Benchmark for Rb3Pr3P4S16 (P-1)

Volume
- calculated, r²SCAN+rVV10: 26.58 Å³/atom
- experiment: 26.72 Å³/atom (diffraction)